When As substituting for P in TaNbMoP3 (R3) (1 in 12) is calculated with GGA-PBEsol, the unit cell dimension a is 5.662 angstrom, the cell parameter along the c axis is 9.838 angstrom, the mean dopant-site bond length (CN = 6) is 2.544 angstrom and the relative change in mean atomic volume is 0.905 %.
When SrI2 (strontium iodide) (Pnma) is calculated with GGA-PBE, the unit cell dimension a is 12.57 angstrom, the b is 5.035 angstrom and the cell parameter along the c axis is 8.513 angstrom. In the lab, it shows a = 12.328, b = 4.92, c = 8.384 Å (diffraction, on the paper's own axes).
We ran PBE+D3(BJ) on a substitutional As impurity at the Se site (As_Se) (site 2 of 3) in BiSb3Se3Te3 (Cm) (1 out of 9) and found that its unit cell dimension a is 7.191 angstrom, its b is 4.149 angstrom, its cell parameter along the c axis is 19.49 angstrom, its mean dopant-site bond length (CN = 3) is 2.788 angstrom and its relative change in mean atomic volume is -1.105 %.
When a substitutional Si impurity at the Mg site (Si_Mg) (site 1 of 4) in LiMg7 (P-6m2) (1 out of 28) is calculated with GGA-PBEsol, the unit cell dimension a is 3.147 angstrom, the cell parameter along the c axis is 20.18 angstrom, the mean dopant-site bond length (CN = 12) is 3.095 angstrom and the relative change in mean atomic volume is -1.940 %.
When CsRbCl2 (P-3m1) is calculated with GGA-PBEsol, the unit cell dimension a is 4.612 angstrom, the cell parameter along the c axis is 8.169 angstrom, the ρ is 3.192 g/cc, the average nearest-neighbor distance ⟨d_NN⟩ is 3.324 angstrom and the shortest interatomic distance is 3.291 angstrom.
When a substitutional I impurity at the Te site (I_Te) in PdSeTe (P3m1) (doped with 25% iodine) is calculated with GGA-PBEsol, the unit cell dimension a is 3.915 angstrom, the cell parameter along the c axis is 4.904 angstrom, the mean dopant-site bond length (CN = 3) is 2.699 angstrom and the relative change in mean atomic volume is 1.578 %.
We ran GGA-PBEsol on Sb substituting for S (next to 5 La) in α-LaS2 (P21/c) (1 in 16) and found that its unit cell dimension a is 8.124 angstrom, its b is 4.131 angstrom, its cell parameter along the c axis is 8.159 angstrom, its mean dopant-site bond length (CN = 5) is 3.104 angstrom and its relative change in mean atomic volume is 2.829 %.
When N substituting for O in anti-CdCl2-type Cs2O (R-3m) (14.3% N) is calculated with GGA-PBEsol, the unit cell dimension a is 4.162 angstrom, the cell parameter along the c axis is 20.93 angstrom, the mean dopant-site bond length (CN = 6) is 2.914 angstrom and the relative change in mean atomic volume is 3.156 %.